Crystal	Symmetry	System	experiment	Functional	Remark	Result
WNi$_{4}$Cu	F-43m	-	-	HISS+SOC	-	calculated band-gap energy 0.0 eV
hexagonal chromium disilicide	-	at 10 GPa	CrSi2 (P6422) at ambient pressure: highest zone-centre phonon = 456 cm⁻¹ (single crystal, 295 K, circularly polarised Raman)	DFT-PBEsol	without LO-TO splitting	highest phonon wavenumber at q = 0 (without LO–TO splitting) 515 cm⁻¹
Cd$_{3}$Hg$_{2}$Se$_{5}$	I-4m2	-1% uniaxial strain along [100]	-	MACE-MPA-0+D3(BJ) (machine-learned potential)	without LO-TO splitting	highest phonon wavenumber at q = 0 (without LO–TO splitting) 189 cm⁻¹
PbSn	R-3m	-	-	PET-OMat-S (machine-learned potential)	without LO-TO splitting	highest phonon wavenumber at q = 0 (without LO–TO splitting) 155 cm⁻¹
AuAlSiSe4	I-4	-	-	AM05	-	average volume per atom 24 A^3/atom
Ti$_{2}$V$_{3}$S$_{4}$Se$_{6}$	P3m1	on the lattice of Ti2Sn3S4Se6	-	HSE03	-	magnetization M 0.2 μ_B/atom
Al2GaInSb4	I-4	-	-	DFT-PBEsol	without LO-TO splitting	highest phonon wavenumber at q = 0 (without LO–TO splitting) 318 cm⁻¹
Ag2RbPS4	I-42m	on the lattice of Na2RbPS4	-	DFT-PBEsol	without LO-TO splitting	highest phonon wavenumber at q = 0 (without LO–TO splitting) 474 cm⁻¹
β-trigermanium tetranitride	P6$_{3}$/m	-	Ge3N4 (Fd-3m): highest zone-centre phonon = 854 cm⁻¹ (polycrystal, Raman)	DFT-PBEsol	without LO-TO splitting	highest phonon wavenumber at q = 0 (without LO–TO splitting) 890 cm⁻¹
TiGeTe	P4/nmm	-	-	MACE-MPA-0 (machine-learned potential)	-	average volume per atom 19 A^3/atom
Y$_{2}$ScInN$_{4}$	P4mm	-	-	DFT-HSE06	-	calculated band-gap energy 1.5 eV
Sc$_{3}$Ir$_{2}$In$_{3}$	P-62m	-	-	DFT-PBEsol	-	C33 143.3 GPa; C44 56.07 GPa; Poisson's ratio ν$_{H}$ in the Hill approximation 0.307; polycrystalline longitudinal elastic wave velocity v$_{l}$ 4.369 km/s; v$_{t}$ (polycrystal) 2.305 km/s; Debye temperature Θ$_{D}$ from the average sound velocity 286.2 K
antifluorite dipotassium monosulfide	-	+2% uniaxial strain along [111]	-	PET-OMAD-S (machine-learned potential)	-	orientation-averaged phonon thermal conductivity at 300 K 3.116 W/mK; lattice contribution to the thermal conductivity normal to the c axis at 300 K 3.192 W/mK; c-axis κ$_{lat}$ at 300 K 2.965 W/mK; average κ$_{L}$ at 300 K (isotopically pure) 3.136 W/mK
Hf$_{3}$Te	Pm-3m	-	-	optB88-vdW	-	DOS near E$_{F}$ (about ±0.2 eV) 0.935 states/eV per atom; Fermi velocity averaged over the Fermi surface 3.526 10⁵ m/s
Cs2OsO2F4	C2/m	+1.2% uniaxial strain along [001]	-	DFT-PBEsol	doubtful	average electronic part of the relative permittivity 2.753; zero-frequency electronic refractive index (directional average) 1.659
Sc$_{3}$Ru$_{2}$Ni	Cmmm	-	-	r2SCAN+rVV10	-	average volume per atom 16 A^3/atom
YZrAl$_{6}$	P-6m2	-	-	DFT-r2SCAN	-	ΔE$_{f}$ -0.5 eV/atom
CaYSe$_{2}$	R-3m	-	-	DFT-HSE06	-	calculated band-gap energy 0.0 eV
GaPOS$_{3}$	P1	-	-	SevenNet-0 (machine-learned potential)	-	average volume per atom 22 A^3/atom
LiRuBi2O6	R3	-	-	DFT-HSE06	not the ground state	magnetization M 0.3 μ_B/atom
LaRhAl$_{4}$Si$_{2}$	P4/mmm	-	-	DFT-HSE06	-	average volume per atom 18 A^3/atom
Ba$_{2}$Pb$_{2}$As$_{2}$O	I4/mmm	-	-	DFT-r2SCAN	without LO-TO splitting	highest phonon wavenumber at q = 0 (without LO–TO splitting) 208 cm⁻¹
Rb$_{2}$NaTiOF$_{5}$	I4mm	-	-	DFT-r2SCAN	-	static dielectric constant κ 7
V$_{5}$Fe	Cmmm	-	-	SCAN+rVV10	-	average volume per atom 12 A^3/atom
Ga3P2Sb	I-4m2	+0.8% biaxial strain in the (001) plane	Ga3P2Sb (alloy, F-43m): band gap = 1.65 eV (film)	TASK	-	calculated direct band gap 1.244 eV
Ba2LaTaO6	C2/m	-3% biaxial strain in the (001) plane	-	r2SCAN+D3(BJ)	without LO-TO splitting	highest phonon wavenumber at q = 0 (without LO–TO splitting) 807 cm⁻¹
Ti5Rh4Al	P4/mmm	-	-	MACE-MPA-0 (machine-learned potential)	doubtful: the cell is unstable against strain in DFT	C11 157.9 GPa; C12 177.3 GPa; C13 132.2 GPa; C33 176.7 GPa; C44 50.32 GPa
Mg$_{2}$Cd$_{4}$SeS$_{3}$Te$_{2}$	P1	-	-	DFT-r2SCAN	-	calculated band-gap energy 1.6 eV
AgBiOTe	P4/nmm	+1.5% shear strain between [001] and [110]	-	DFT-HSE06	-	calculated direct band gap 0.967 eV; strain energy 0.283 meV atom⁻¹; σ$_{shear}$ 0.328 GPa
Fe2Co4AlGaC2	I4/mmm	-	-	mBEEF	-	magnetization M 0.8 μ_B/atom
Cu$_{4}$SnGeS$_{6}$	Cm	+3% biaxial strain in the (100) plane	-	DFT-r2SCAN	-	strain energy 15.69 meV atom⁻¹; ⟨σ$_{∥}$⟩ (tension positive) 4.198 GPa
magnesium ditantalate	C2/m	-	-	DFT-r2SCAN	-	density ρ 7.198 g/cc; mean nearest-neighbour distance 1.880 Å; cell length a 9.834 Å; lattice parameter b 3.755 Å; lattice parameter c 6.672 Å; angle between the a and c axes of the conventional cell 115.4 deg